When the reaction SiH4 → SiH3* + H* (opening one of the surface's Si-Ge bonds) on Si<sub>0.5</sub>Ge<sub>0.5</sub>(100)(2×1) at 1 ML H coverage (one H on each dimer atom) (supercell area of 1.22 nm²) is calculated with optB88-vdW//r2SCAN+rVV10 (remark: not checked against measurements; one random arrangement of the alloy), the energy of the adsorbed products relative to the separated reactants is -0.30 eV. When monoclinic (P21/c) HfO2 with Ce on 12.5% of the cation sites, with the dopants clustered on neighbouring sites (stress-free, Hf28Ce4O64 cell) is calculated with r2SCAN+rVV10, the shortest pseudocubic lattice parameter is 5.151 Å, the pseudocubic lattice parameter b<sub>pc</sub>, with a<sub>pc</sub> ≤ b<sub>pc</sub> ≤ c<sub>pc</sub> is 5.228 Å and the largest of the three pseudocubic cell lengths is 5.309 Å. When the reaction 4/3 Al(N(CH3)2)3(g) + 1/2 [RhCl(CO)2]2(g) → RhAl(s) + 1/3 AlCl3(g) + 4 CH3NCH2(g) + 2 CO(g) + 2 H2(g) is calculated with RPBE//rev-vdW-DF2 (remark: this method missed its lab check, putting depositions too far uphill), the E<sub>elec</sub>(products) − E<sub>elec</sub>(reactants) is 3.24 eV, the Gibbs free energy of reaction at 200 °C and 1 bar partial pressure of each gas is -2.15 eV, the Gibbs free energy of reaction at 300 °C and 1 bar partial pressure of each gas is -3.10 eV and the Gibbs free energy of reaction at 400 °C and 1 bar partial pressure of each gas is -4.05 eV. We ran DFT-r2SCAN on Ru_Pt at the (111) intrinsic stacking fault in Pt (platinum) [Fm-3m, No. 225] (remark: not checked against measurements) and found that its E<sub>seg</sub> at the site nearest the fault plane, negative for binding is -0.003 eV and its minimum segregation energy among sites near the fault, negative if attractive is -0.023 eV. Experimentally, TiAl (P4/mmm) has a formation enthalpy of -72.7 kJ/mol, or -0.377 eV per atom. When γ-titanium monoaluminide [P4/mmm, No. 123] is calculated with r2SCAN+rVV10//rev-vdW-DF2 in VASP, the E<sub>f</sub> is -0.46 eV per atom. We ran DFT-PBEsol on oxygen interstitial impurity at the Σ3 (111)[1-10] symmetric tilt grain boundary of CsCl-type NiAl (A = 0.57 nm² per solute) (remark: not checked against measurements) and found that its Rice-Wang ΔW<sub>sep</sub> per solute, most favorable free-surface site on either side of the fracture (< 0 embrittling) is -1.10 eV. We ran DFT-r2SCAN on an O atom (bonded to 2 In and 1 Zn; to 3 In and 1 Zn without the defect; 1.51 Å from the defect) at interstitial H (charge +1; as a hydroxyl; nearest metals Zn at 2.2 Å, Zn at 2.6 Å, In at 2.6 Å, In at 2.7 Å and In at 2.8 Å) in amorphous multicomponent oxide with In, Ga and Zn cations in a mole ratio of 4:2:3 (remark: such values missed their lab check; a learned potential made the glass) and found that its ¹⁷O C_Q is 4.07 MHz and its EFG asymmetry parameter η is 0.08. We ran DFT-r2SCAN on a C substitutional in diamond-cubic germanium (expt. lattice, Q = 0) and found that its mean Bader charge per atom for 4 Ge atoms lying 2.1 Å from the defect center is 0.33 e, its mean Bader charge per atom for 11 Ge atoms lying 3.9 Å from the defect center is -0.01 e and its mean Bader charge per atom for 4 Ge atoms lying 4.7 Å from the defect center is -0.01 e. We ran transition-state theory on r2SCAN+rVV10 on the reaction [CH3O3S]* + HfCp(NMe2)3 → NMe2* + [CH3O3S]Hf(C5H5)(NMe2)2* (HfCp(NMe2)3 = (cyclopentadienyl)tris(dimethylamido)hafnium) at a full inhibitor layer of methanesulfonic acid (bound by MeSO3H → CH3SO3* + ½ H2; 6.1 per nm²) on bare W(110) (1.48 nm² cell, gas at 10 Pa) (remark: not checked against measurements; from a constrained structure, not a true saddle; with estimated vibrations) and found that its log10(ν / s⁻¹) of the reaction out of the adsorbed state at 250 °C is 8.2 and its base-10 logarithm of the unimolecular rate constant from the adsorbed state in s⁻¹ at 250 °C is -81.8. We ran r2SCAN-D4//ωB97X-D3(BJ) on the gas-phase dissociative ionization e⁻ + AlH(nPr) → AlH + nPr⁺ (rearranged) + 2 e⁻ (remark: not checked against measurements) and found that its reaction threshold energy from thermochemistry at 0 K is 9.12 eV. We ran r2SCAN on r2SCAN+rVV10 geometries on Mg in place of Ti paired with a vacancy of O at the 180° domain wall on (100) in tetragonal PbTiO3 (with a and b clamped to SrTiO3, charge 0, defect at (0.5, 0.5, 0.5) and (0.5, 0.5, 0) of the non-polar parent's cell, one defect per 65 Å² of wall, wall moving held flat) (remark: not checked against measurements) and found that its E<sub>b</sub> of the pristine domain wall (same wall area) is 0.331 eV. We ran rev-vdW-DF2 on the band of the Ru-C stretch of CH bonded to two C and Ru (mixed with the skeletal bend at Ru bonded to five C and two O; skeletal bend at CH bonded to two C and Ru; one mode per cell) at the reacting site after the step O-H* + Ru(EtCp)(dmpd) → O-Ru(EtCp)* + Hdmpd (dmpd = 2,4-dimethylpentadienyl) on hydroxylated α-cristobalite SiO<sub>2</sub>(101) (single silanols, 4.9 OH/nm²) (simulation cell of 1.6 nm²) (remark: such values missed their lab check in r2SCAN+rVV10; the product may have lower forms; less sure, as it couples to atoms that were held) and found that its wave number (harmonic) is 366 cm-1. When the gas-phase dissociative electron attachment e⁻ + AlMe2(NHMe) → AlMe2⁻ + NHMe is calculated with PBE0-D3(BJ)//ωB97X-D3(BJ) (remark: not checked against measurements), the reaction threshold energy from thermochemistry at 0 K is 3.35 eV. When the reaction Cl* → Cl(g) (desorption of a radical) at a surface As adatom on otherwise clean GaAs(111)B-2×2 (with a bare neighbouring As atom, 1.66 nm² surface cell) is calculated with rev-vdW-DF2//r2SCAN+rVV10 (remark: not checked against measurements), the desorption energy is 1.64 eV. When an O vacancy with added H near the interface of amorphous Al2O3 on amorphous InGaZnO4 (2.0 Å into the amorphous Al2O3 from interface 1) is calculated with DFT-r2SCAN (remark: one site in one model; a metastable level in HSE06; the passivant doesn't stay bonded at the defect; its depth differs with its charge; the same calculation in HSE06 missed its lab check), the (+2/+1) charge transition level above the a-InGaZnO<sub>4</sub> VBM is 0.82 eV. We ran r2SCAN+rVV10//rev-vdW-DF2 on the reaction cyclo[CH(SiCl2)CHCHCHCH]* → (Cp)* + SiCl2* on Si-terminated NbSi2(10-12) (remark: the same calculation in rev-vdW-DF2 missed its lab check) and found that its activation barrier relative to the adsorbed reactant is 0.80 eV.